Computed values

- InGaAlP3 [Imm2], -1% biaxial strain in the (001) plane: PBE (remark: without LO-TO splitting) top zone-centre optical mode 424 1/cm
- InAlN2 [P3m1]: PBE+D3(BJ) orientationally averaged effective hole mass (harmonic average) 0.412 mₑ
- 4H-SiC, started as P63mc: PBEsol mean atomic volume 10 Å³/atom; vs expt.: SiC (R3m): volume 10.33 Å³/atom (diffraction)
- HfSSe [P3m1], -1% biaxial strain in the (0001) plane: PBE+D3(BJ) computed bandgap 0.4 eV
- Ni2CuIn [Amm2]: LAK electronic DOS in a window of about ±0.2 eV centered on the Fermi energy 0.437 states/eV per atom
- SiWO5 [Pm], +0.5% biaxial strain in the (001) plane: HSE06@PBE computed bandgap 4.3 eV
- In4Se3S [P3m1], -0.5% uniaxial strain along [1-100]: PBE+D3(BJ) mean atomic volume 28 Å³/atom
- wurtzite BN, +1.5% uniaxial strain along [0001]: HSE06@PBE computed smallest valence-to-conduction band gap at the same k-point 9.768 eV; vs expt.: BN (hexagonal (h-BN), P63/mmc): smallest direct gap 6.45 eV (film, doped, 300 K, photocurrent excitation spectroscopy)
- NiCuAl2 [P4/mmm], +3% uniaxial strain along [001]: PET-OMat-S (machine-learned potential) mean atomic volume 13 Å³/atom
- YCd2 [P6/mmm], +1.5% biaxial strain in the (11-20) plane: PBE mean atomic volume 25 Å³/atom; vs expt.: unstrained YCd2 (P-3m1): volume 24.09 Å³/atom (diffraction)
- Zn2Sb2Te5 [P-3m1]: rev-vdW-DF2 (remark: doubtful) electronic DOS in a window of about ±0.2 eV centered on the Fermi energy 0.138 states/eV per atom
- Cr2O3 [R-3c], +1% biaxial strain in the (10-10) plane: MACE-MPA-0 (machine-learned potential) strain energy per atom 2.073 meV/atom, mean biaxial stress (tension positive) 3.196 GPa
- GaAlN2 [P3m1], +1% biaxial strain in the (0001) plane: PBEsol orientationally averaged effective hole mass (harmonic average) 0.547 mₑ, strain energy per atom 2.879 meV/atom, mean biaxial stress (tension positive) 4.296 GPa
- δ-Pd2Al3 [P-3m1]: r²SCAN electronic DOS in a window of about ±0.2 eV centered on the Fermi energy 0.212 states/eV per atom
- WMoSe4 [P-6m2], +3.6% shear strain between [1-100] and [11-20]: GFN1-xTB (tight binding) strain energy per atom 4.978 meV/atom, shear stress σs 2.285 GPa
- SnZnSe2, ultrathin sheet, on the lattice of SnZnS2: PBE (remark: doubtful) ionisation energy 4.6 eV
- GeHf2O6 [C2], +1.2% biaxial strain in the (100) plane: PBE maximum distance from O to its first-shell neighbors 1.952 angstrom, out-of-plane strain normal to (100) 0.312 %
- corundum-type Ga2O3, -1.5% biaxial strain in the (11-20) plane: AM05 computed bandgap 2.4 eV; vs expt.: unstrained Ga2O3 (α, corundum, R-3c): band gap 5.1 eV
- Ta2O5 [Pmmn]: PBE mean atomic volume 14 Å³/atom; vs expt.: Ta2O5 (Pmmm): volume 12.73 Å³/atom (diffraction)
- Si11GeN16 [P1]: GFN1-xTB (tight binding) (remark: doubtful) orientationally averaged effective hole mass (harmonic average) 2.477 mₑ
- Gd3Fe4Ge4 [Immm]: PBE+U ΔEf -0.4 eV per atom
- Hf2Co12P7 [P-6], spins ferromagnetic: LAK magnetic moment per atom 0.5 μB per atom
- hexagonal InN: r²SCAN (remark: without LO-TO splitting) top zone-centre optical mode 571 1/cm; vs expt.: InN (F-43m): highest zone-centre phonon 457 cm⁻¹ (film, Raman scattering)
- MnCd [Pm-3m]: PBE crystal density 7.831 g/cm^3, nearest-neighbor distance averaged over all atoms 2.846 angstrom, lattice parameter a 3.286 angstrom, ⟨d⟩ from the Cd site to its 8 NNs 2.846 angstrom
- W3ZrSi5 [Cm]: LDA computed bandgap 0.0 eV
- NbWS4 [P-6m2]: PBEsol+SOC computed bandgap 0.0 eV
- Na4TeO5 [P-1], at 4 GPa: HSE06@PBE computed bandgap 3.9 eV
- Mo2SSe3 [P-6m2], -1.5% biaxial strain in the (0001) plane: GFN1-xTB (tight binding) (remark: doubtful: it relaxed to a cell whose proportions differ from the given one's by over 8%) average electron effective mass 1.40 mₑ
- SnBiSbTe4, ultrathin sheet, -3% biaxial strain in its plane: PBE electron affinity χ 3.9 eV
- BeZn3Te4 [P3m1]: PBEsol lowest ω_opt(Γ) (< 0 if imaginary) 33.76 1/cm, mean clamped-ion dielectric constant 8.382, orientationally averaged refractive index in the long-wavelength limit 2.895
- HfSe2, ultrathin sheet, +1.6% uniaxial strain in its plane, at right angles to a shortest lattice vector: PBE strain energy per atom 2.271 meV/atom, in-plane uniaxial stress (+ tensile, − compressive) 1.097 N/m
- Sn4S7Se [R3m], +3.6% biaxial strain in the (0001) plane, other dimensions held: MACE-MPA-0+D3(BJ) (machine-learned potential) strain energy per atom 19.61 meV/atom, mean biaxial stress (tension positive) 3.396 GPa